Calculated properties

- ZnNi$_2$O$_4$ (Imma), under uniaxial strain of -2.25% in the [100] direction: MACE-MPA-0 (machine-learned potential) cell volume per atom 10.2 Å3/atom
- Mn2AlBi3 (P-6m2, hexagonal), at 9 GPa: DFT (PBEsol) cell volume per atom 20.7 Å3/atom
- ordered W$_{0.5}$Mo$_{0.5}$SSe (P$\bar{6}$m2), (0001) plane strained biaxially by -4.5%: PBE+D3(BJ) cell volume per atom 17.2 Å3/atom
- CdI2-type platinum(IV) selenide: PBE+D3(BJ) cell volume per atom 19.7 Å3/atom; vs experimental value: volume 20.18 Å³/atom (diffraction)
- Mo8N5 (P-4m2): DFT (r2SCAN) cell volume per atom 11.5 Å3/atom
- ordered AlP$_{0.5}$Sb$_{0.5}$ (R3m): DFT (PBE) cell volume per atom 25.2 Å3/atom
- Nb2Mo5 (Fmmm), +2% uniaxial strain along [100]: CHGNet 0.3.0 (machine-learned potential) cell volume per atom 16.6 Å3/atom
- CoNi$_2$Si$_6$ (P$\bar{3}$m1), (0001) plane strained biaxially by -1.5%: DFT (PBE) cell volume per atom 12.8 Å3/atom
- CuMgHBr$_2$ (P2/m): MACE-MPA-0 (machine-learned potential) cell volume per atom 20.7 Å3/atom
- ordered Mg$_{0.75}$Zn$_{0.25}$O (P3m1): rigid-ion Morse (force field) cell volume per atom 12.0 Å3/atom
- NbTaTi2Si4 (Pmmm): DFT (PBEsol) cell volume per atom 14.9 Å3/atom
- ordered TiS$_{1.5}$Se$_{0.5}$ (P3m1): rev-vdW-DF2 cell volume per atom 20.0 Å3/atom